DFT results

MgCdSn2Sb4 (I-4)
functional: DFT-PBEsol
volume per atom: 34.3 Å3/atom

MoWS4 (P-6m2), +0.8% biaxial strain in the (0001) plane
functional: GFN1-xTB (tight binding)
remark: doubtful: it relaxed to a cell whose proportions differ from the given one's by over 8%
volume per atom: 17.5 Å3/atom

Pb2HfNbO6 (P4/mmm), +1.5% biaxial strain in the (100) plane
functional: DFT-PBEsol
volume per atom: 13.8 Å3/atom

TaTiCN (R3m)
functional: DFT-PBEsol
volume per atom: 10.2 Å3/atom

Mg2Sb2O7 (C2/m)
functional: DFT-r2SCAN
volume per atom: 13.6 Å3/atom

ZnGeN2 (P21/c)
functional: DFT (LDA)
volume per atom: 11.5 Å3/atom
measured: ZnGeN2 (Pna21): volume 11.40 Å³/atom (diffraction)

Li2CdSiTe4 (I-4)
functional: PBE+D4
volume per atom: 29.8 Å3/atom

Ba2SnTiO6 (P4/mmm)
functional: DFT-PBE
volume per atom: 13.9 Å3/atom